Q: What does DFT-r2SCAN give for the (010) surface of FePd [P21/m]?
A: The vacuum work function is 4.54 eV.

Q: What does r²SCAN+U+rVV10 give for triclinic CoF7Sn [P-1]?
A: The volumetric mass density is 4.63 g cm⁻³ and the decomposition energy ΔEd (compound minus competing phases) is 11 meV per atom.

Q: What does DFT-r2SCAN give for the (011) surface plane of orthorhombic YZn2 [Imma]?
A: The vacuum work function is 3.34 eV.

Q: What does LAK give for cubic P6Si7Zn3 [I-43m]?
A: The calculated minimum direct energy gap is 1.60 eV.

Q: What does DFT-r2SCAN give for B2 BeCo?
A: The shear modulus G is 119 GPa and the tensile modulus is 299 GPa.

Q: What does AFQMC on cohesion (against r²SCAN+rVV10) give for rhombohedral Ag2GaIO6 [R3]?
A: The AFQMC correction to E_coh is -0.18 eV per atom.

Task: estimate the r²SCAN+rVV10 result for rhombohedral B4CN4 [R-3c].
Answer: bulk modulus K 144 GPa

Q: What does DFT-r2SCAN give for ZrTiO4 [Cmmm]?
A: The bulk modulus K is 225 GPa.
In the lab, ZrTiO4 (columbite-type (alpha-PbO2), disordered cations, Pbcn) shows a bulk modulus of 144 GPa (ceramic, 300 K, high-pressure x-ray diffraction).

Task: estimate the r²SCAN+rVV10 result for monoclinic S7TiV2 [P21/m] (remark: the magnetic order is undecided).
Answer: net magnetic moment μ 0.00 μB/atom

Task: estimate the DFT-HSE06 result for orthorhombic CsFeMoO5 [Pnna].
Answer: calculated band gap 4.09 eV

Task: estimate the DFT-HSE06 result for Cd6BeNiCr16S32 [Cm].
Answer: calculated minimum direct energy gap 1.89 eV

Task: estimate the r²SCANh result for cubic F6TiZr [Fm-3m].
Answer: cell volume per atom 17.4 A^3/atom
As measured, it has a volume of 17.29 Å³/atom (diffraction).

Q: What does DFT-r2SCAN give for WFe4 [Fmmm]?
A: The ΔHf is 0.10 eV per atom.

Q: What does DFT-r2SCAN give for the (11-1) surface of SrCaTiGeO6 [Pc]?
A: The specific surface energy is 1.28 J/m^2.

Q: What does DFT-r2SCAN give for monoclinic O4RuTi [P21/c]?
A: The volumetric mass density is 5.60 g cm⁻³ and the cohesive energy Ec is 5.94 eV per atom.

Task: estimate the r²SCAN+rVV10 result for monoclinic Bi4O5S [C2/m].
Answer: cell volume per atom 17.5 A^3/atom

Q: What does DFT-r2SCAN give for triclinic In2Mo6S18V3 [P-1]?
A: The ΔHf is -0.93 eV per atom.

Task: estimate the r²SCAN+rVV10 result for monoclinic GaMoTe2 [C2/m].
Answer: cell volume per atom 32.6 A^3/atom

Q: What does r²SCAN+U give for Ni2IrO5 [P21/c]?
A: The ΔHf is -0.99 eV per atom.

Q: What does r²SCAN+U give for hexagonal FeGaO3 [P63/mmc]?
A: The net magnetic moment μ is 0.00 μB/atom.
Experimentally, FeGaO3 (orthorhombic Pc2_1n, Pna21) has a saturation moment per atom of 0.09 μB (ceramic, 5 K, vibrating sample magnetometry).

Q: What does r²SCANh give for trigonal LiRhS2 [P-3m1]?
A: The calculated minimum direct energy gap is 2.03 eV, the volumetric mass density is 4.62 g cm⁻³ and the decomposition energy ΔEd (compound minus competing phases) is -23 meV per atom.

Task: estimate the DFT-HSE06 result for rock-salt CoO [Fm-3m].
Answer: calculated band gap 3.60 eV

Q: What does DFT-r2SCAN give for γ-AgI?
A: The electronic part of the relative permittivity at the r²SCAN level is 4.71.
As measured, it has an electronic permittivity of 4.9 (zincblende).

Task: estimate the DFT-r2SCAN result for orthorhombic AlMn5Ta2W [Imma].
Answer: net magnetic moment μ 0.00 μB/atom